| compound | symmetry | theory | volume [Å³ per atom] | experimental value |
|---|---|---|---|---|
| Cr<sub>8</sub>Re | I4/mmm | r²SCAN | 12.8 | - |
| Cu<sub>4</sub>ZrTe<sub>4</sub> | P-43m | r²SCAN | 24.9 | - |
| FeCo<sub>6</sub> | R-3 | r2SCAN+rVV10 | 10.8 | - |
| PrZrIr | Pnma | r²SCAN | 23.8 | - |
| SrAg<sub>4</sub>Sb<sub>2</sub> | R-3m | r2SCAN+rVV10 | 23.1 | volume 23.19 Å³/atom (295 K, diffraction) |
| ordered Hf<sub>0.25</sub>Ti<sub>0.75</sub>C | R-3m | r²SCAN | 10.7 | - |
| Sr<sub>2</sub>Nb<sub>5</sub>O<sub>9</sub> | P4/mmm | PBEsol | 12.8 | volume 12.91 Å³/atom (293 K, diffraction) |
| Ir<sub>3</sub>Au | R-3m | r²SCAN | 15.0 | - |
| ordered BeGeAs<sub>1.5</sub>P<sub>0.5</sub> | C2 | r2SCAN+rVV10 | 19.0 | - |
| terbium scandate (TbScO<sub>3</sub>) | Pnma | HSE06 | 12.3 | volume 12.39 Å³/atom (diffraction) |
| CaV<sub>3</sub>O<sub>6</sub> | P4<sub>2</sub>/nmc | r2SCAN+U | 10.4 | - |
| double perovskite La<sub>2</sub>MgGeO<sub>6</sub> | - | r²SCAN | 11.7 | - |